According to WC, wurtzite boron phosphide has a calculated energy band gap of 0.90 eV. In experiments on BP (F-43m), the band gap is 2.0 eV (300 K).